DFT results

Within r2SCAN+D3(BJ)-ATM, a substitutional P impurity at the S site (next to 1 Ta and 2 V) in Ta2WVS8 [Pmm2, no. 25] (1 in every 16 substituted) is found to have a N(E) within ~0.4 eV of E<sub>F</sub> of 0.341 states/eV per atom, a spin polarization around the Fermi energy of 12.31 %, a net magnetic moment of the simulation cell (spin only) of 2.991 Bohr magnetons and a maximum spin magnetic moment on a single atom of 1.146 Bohr magnetons. Sr<sub>2</sub>MnReSi<sub>2</sub> [P-4m2] was studied in GGA-PBEsol, where its longitudinal sound velocity v<sub>l</sub> (polycrystalline) equals 3.126 km s⁻¹, its speed of sound (shear waves, polycrystal) equals 2.004 km s⁻¹ and its Debye temperature Θ<sub>D</sub> from the average sound velocity equals 229.3 K. Within r2SCAN+D3(BJ), a nanosheet of UNI [P4/nmm] (2-layer-thick film) (remark: doubtful) is found to have a N(E) within ~0.2 eV of E<sub>F</sub> of 0.563 states/eV per atom and a spin polarization around the Fermi energy of 100 %. The (11-20) surface of rhombohedral BaBiO3 [R-3] (6.2 Å film) was studied in vdW-DF2 (remark: doubtful: it includes the strain energy of another functional's geometry), where its E<sub>surf</sub> equals 0.71 J/m^2. Within HSE, the ordered Mg<sub>0.2</sub>Zn<sub>0.8</sub>S<sub>0.8</sub>Te<sub>0.2</sub> (11-20) surface [R3m] (7.9 Å thin film) is found to have an E<sub>surf</sub> of 0.32 J/m^2. Sr2In3Bi2 [C2/m] was studied in N12, where its N(E) within ~0.2 eV of E<sub>F</sub> equals 0.498 states/eV per atom. A neutral Pt monovacancy (next to 5 Al and 3 Ni) in Pt<sub>2</sub>NiAl<sub>3</sub> [R3m] (24-atom supercell, referenced to the pure elements) was studied in r2SCAN+SOC (remark: doubtful: it includes the strain energy of another functional's geometry), where its energy of formation equals 3.08 eV. Within GGA-PBEsol, the AgBi<sub>3</sub>O<sub>4</sub>Br<sub>2</sub> (110) surface [Amm2] (7.8 Å thin film) is found to have an ionization energy of 5.14 eV. Within r²SCAN, a Pb dopant on an In site (site 4 of 6) in Au<sub>5</sub>Ag<sub>2</sub>In<sub>6</sub>Sb<sub>2</sub> [P1] (substitution level 1/12) is found to have a N(E) within ~0.4 eV of E<sub>F</sub> of 0.311 states/eV per atom. L12 CrNi<sub>3</sub> [Pm-3m] was studied in GGA-PBEsol, where its V/N equals 10.7 Å3/atom. Within r2SCAN+SOC, the BaMg<sub>2</sub>AgSi (100) surface [I4mm] (4.5 Å thin film) is found to have a workfunction of 2.31 eV. Within LDA, ZnIn<sub>2</sub>GeO<sub>6</sub> [C2/m] is found to have a theoretical largest E<sub>g</sub> near the Fermi energy of 0.568 eV and a theoretical HOMO-LUMO gap of 0.568 eV. Within GGA-PBEsol, a (100) film of VRh2 (about 10 Å thick, with Ni for the outermost Rh) is found to have an avg. NN distance r<sub>NN</sub> of 2.454 Å, a vertical height h between the lowest and highest atoms of 9.218 Å and a distance from a substituted site to the nearest host atom in the film of 2.437 Å. ScCoFeGe<sub>2</sub> [I-4m2] was studied in HSE, where its N(E) within ~0.2 eV of E<sub>F</sub> equals 0.348 states/eV per atom. the La<sub>3</sub>RhAl<sub>3</sub>Ge<sub>2</sub> (10-10) surface [P-62m] (18.7 Å thin film) was studied in r2SCAN+D3(BJ)-ATM+SOC (remark: doubtful: it includes the strain energy of another functional's geometry), where its E<sub>surf</sub> equals 1.14 J/m^2. Within r2SCAN+rVV10, Sn substituting for P (next to 1 B) in Ga2B3P5 [Imm2] (1 in 15) is found to have a theoretical HOMO-LUMO gap of 0.000 eV. A neutral C-on-N antisite in NbMo<sub>3</sub>C<sub>2</sub>N<sub>2</sub> [P-6m2] (32 atoms per supercell) was studied in HSE, where its N(E) within ~0.4 eV of E<sub>F</sub> equals 0.195 states/eV per atom. Within GGA-PBEsol, a neutral Pd vacancy in Mg3YPd4 [P4/mmm] (32-atom cell, from the pure elements) is found to have an energy of formation of 1.60 eV. Within r²SCAN, MgZn<sub>2</sub>SSe<sub>2</sub> [Cm] is found to have a G<sub>H</sub> of 25.96 GPa, a Young's modulus (Voigt–Reuss–Hill average) of 68.47 GPa, a Poisson's ratio (Voigt–Reuss–Hill average) of 0.319, a longitudinal sound velocity v<sub>l</sub> (polycrystalline) of 4.818 km s⁻¹, a speed of sound (shear waves, polycrystal) of 2.486 km s⁻¹ and a Debye temperature Θ<sub>D</sub> from the average sound velocity of 292.5 K. CoI<sub>3</sub> [C2/m] was studied in PBEsol+DMFT, where its maximum dynamically screened moment of a d shell in the paramagnetic state equals 0.060 Bohr magnetons and its max. instantaneous d moment equals 1.292 Bohr magnetons. Fe substituting for Si (site 3 of 3) in 6H-SiC [P63mc] (1 in 24) was studied in GGA-PBEsol, where its substitution energy E<sub>sub</sub> equals 3.55 eV. A neutral Hg monovacancy in NaBaHgSb [F-43m] (32-atom supercell, referenced to the pure elements) was studied in AM05 (remark: doubtful: it includes the strain energy of another functional's geometry), where its energy of formation equals 0.39 eV. Ti<sub>2</sub>Rh<sub>4</sub>Ni<sub>2</sub>B [I4/mmm] was studied in vdW-DF-C09, where its N(E) within ~0.4 eV of E<sub>F</sub> equals 0.559 states/eV per atom. Within r²SCAN, the CoGa<sub>2</sub>Al<sub>6</sub> (10-10) surface [P-62m] (17.8 Å thin film) is found to have an E<sub>surf</sub> of 0.96 J/m^2. the MnAuO<sub>3</sub> (100) surface [P2<sub>1</sub>/m] (4.4 Å thin film) was studied in r²SCAN (remark: not the ground state), where its maximum spin magnetic moment on a single atom equals 3.386 Bohr magnetons. Within PBEsol+DMFT, CoNi<sub>2</sub>RuCu<sub>3</sub> [Imm2] is found to have a theoretical bandgap energy of 0.00 eV. In experiments on Nd2Sn2O7 (Fd-3m), the band gap is 3.5 eV (pyrochlore) and the ordered moment is 1.71 μB (for Nd, on a powder). Nd2Sn2O7 [Fd-3m] was studied in CAM-B3LYP, where its theoretical largest E<sub>g</sub> near the Fermi energy equals 7.643 eV, its theoretical HOMO-LUMO gap equals 7.643 eV and its maximum spin magnetic moment on a single atom equals 2.881 Bohr magnetons. Within r²SCAN, the NiSn<sub>3</sub> (10-10) surface [P6<sub>3</sub>/m] (12.2 Å thin film) is found to have an E<sub>surf</sub> of 0.39 J/m^2. Within r²SCAN, ScMn<sub>6</sub>GaGe<sub>5</sub> [P-6m2] is found to have a N(E) within ~0.4 eV of E<sub>F</sub> of 0.458 states/eV per atom, a spin polarization around the Fermi energy of -28.80 % and a maximum spin magnetic moment on a single atom of 2.500 Bohr magnetons. Within LDA, the (110) surface of MnGa2O4 [C2/m] (11.5 Å film) (remark: not the ground state) is found to have a maximum spin magnetic moment on a single atom of 4.740 Bohr magnetons. Within r²SCAN, a neutral Y vacancy (3-fold site) in Y5Ni2As [Fmmm] (32-atom cell) is found to have a N(E) within ~0.4 eV of E<sub>F</sub> of 0.800 states/eV per atom. Zr<sub>2</sub>Ta<sub>2</sub>Rh [I4/mmm] was studied in BLYP, where its N(E) within ~0.2 eV of E<sub>F</sub> equals 0.975 states/eV per atom.